Calculated properties

trigonal CsSrBiBr$_{6}$ in P312, +0.8% biaxial strain in the (11-20) plane | HSE06 hybrid DFT | calculated bandgap 4.50 eV
hexagonal RuRh$_{3}$ in P-6m2 | AM05 | volume 13.4 A^3/atom
cubic MgO$_{2}$ (magnesium dioxide) in Pa-3, -3% biaxial strain in the (001) plane | HSE06 hybrid DFT | calculated bandgap 6.21 eV [experiment: MgO2 (Pa-3): optical gap 4.41 eV (nanostructure, UV-Vis absorption)]
AlSiP in P3m1, -4.5% biaxial strain in the (0001) plane | r2SCAN meta-GGA | lowest zone-centre optic mode frequency (negative when imaginary) 94.76 cm^-1 | average lattice thermal conductivity at 300 K 88.48 W/m-K | κ$_{L}$ (⊥ c, 300 K) 90.65 W/m-K | lattice thermal conductivity κ$_{L}$ along c at 300 K 84.13 W/m-K | direction-averaged lattice contribution to the thermal conductivity at 300 K with every element isotopically pure 89.51 W/m-K
InAl6P4Sb3 in Cm | PET-OMat-S+D3(BJ) (machine-learned potential) | shear sound speed (polycrystalline) 3.007 km/s | Debye temperature from elastic wave velocities 344.9 K
tetragonal LaCoZnGa$_{2}$ in I-4m2 | PBEsol+SOC | magnetic moment per atom 0.26 μB per atom
rhombohedral TaW$_{4}$ in R-3m, -1% biaxial strain in the (11-20) plane | r2SCAN meta-GGA | volume 16.1 A^3/atom
monoclinic CdZn$_{3}$TeSe$_{3}$ in Pm | r2SCAN meta-GGA | calculated bandgap 1.29 eV
fluorite TiO2 in Fm-3m | PBE0 | volume 9.1 A^3/atom [experiment: TiO2 (P42/mnm): volume 10.38 Å³/atom (diffraction)]
rhombohedral Na$_{2}$CaSnBr$_{6}$ in R3 | DFT (PBEsol) | ΔH$_{f}$ -1.59 eV atom⁻¹
rhombohedral ScZnAlO$_{4}$ in R3m | MACE-MPA-0 (machine-learned potential) | volume 11.1 A^3/atom
monoclinic W$_{4}$Nb$_{3}$Mo in Cm, -0.75% biaxial strain in the (001) plane | DFT (PBEsol) | lowest zone-centre optic mode frequency (negative when imaginary) 145.2 cm^-1
MgSnO3 in C2/m | optB86b-vdW (remark: doubtful: it includes the strain energy of another functional's geometry) | ΔH$_{f}$ -2.25 eV atom⁻¹
cubic LaZr$_{3}$N$_{4}$ in Pm-3m | PET-OMAD-S (machine-learned potential) (remark: without LO-TO splitting) | maximum zone-center phonon frequency (no LO-TO splitting) 544 cm^-1
tetragonal YScIn$_{2}$N$_{4}$ in P-42m | DFT (PBEsol) | volume 15.7 A^3/atom
trigonal Pb$_{2}$SnS$_{2}$Te in P-3m1, at 2 GPa | DFT-LDA | volume 25.6 A^3/atom
trigonal SrMgCu$_{2}$Ag$_{2}$ in P-3m1, on the lattice of SrMgCu2Zn2 | HSE06 hybrid DFT | calculated bandgap 0.00 eV
cubic Y$_{3}$AlN in Pm-3m | TM | volume 21.4 A^3/atom
orthorhombic Zn$_{3}$Se$_{2}$Te in C222 | HSE06 hybrid DFT | calculated bandgap 1.15 eV
rhombohedral AgScSe$_{2}$ in R-3m | SCAN+rVV10 | calculated bandgap 1.10 eV
ScAl3N4 in R3m, +1.5% biaxial strain in the (0001) plane, other dimensions held | DFT (PBEsol) | lowest zone-centre optic mode frequency (negative when imaginary) 101.5 cm^-1 | orientationally averaged electronic relative permittivity ε$_{r}$,∞ 5.437 | direction-averaged n(0) 2.332 | birefringence (n$_{e}$ − n$_{o}$) -0.056
rhombohedral BiSc$_{3}$S$_{2}$Te$_{4}$ in R3m | HISS | calculated bandgap 1.53 eV
monoclinic Y2ScNa3O6 in C2/m | MACE-MPA-0 (machine-learned potential) (remark: without LO-TO splitting) | maximum zone-center phonon frequency (no LO-TO splitting) 484 cm^-1
Ni2HfGe2 in I4/mmm | optB88-vdW | DOS near E$_{F}$ (about ±0.2 eV) 0.588 states/eV per atom
tetragonal LaNaOS in P4/nmm | BLYP | orientationally averaged electronic relative permittivity ε$_{r}$,∞ 4.770 | direction-averaged n(0) 2.184 | birefringence (n$_{e}$ − n$_{o}$) -0.108
HfSe2BrCl in P1 | HSE06+D3(BJ) | ΔH$_{f}$ -1.40 eV atom⁻¹
ThCr2Si2-type BaRh2As2 in I4/mmm | DFT (PBEsol) (remark: without LO-TO splitting) | maximum zone-center phonon frequency (no LO-TO splitting) 254 cm^-1
LaHfNbO6 in P-31c, -1% biaxial strain in the (0001) plane | r2SCAN meta-GGA | volume 14.2 A^3/atom
monoclinic Sn$_{3}$GeS$_{2}$Se$_{6}$ in Pm | r2SCAN+D3(BJ) | volume 24.6 A^3/atom
W3Rh2Pt in P4/mmm | DFT (PBEsol) | volume 14.6 A^3/atom
cubic ScHgZnAl in F-43m | TM | volume 17.9 A^3/atom
triclinic Zn$_{2}$SnSiSbAs$_{3}$ in P1 | r2SCAN meta-GGA (remark: without LO-TO splitting) | maximum zone-center phonon frequency (no LO-TO splitting) 369 cm^-1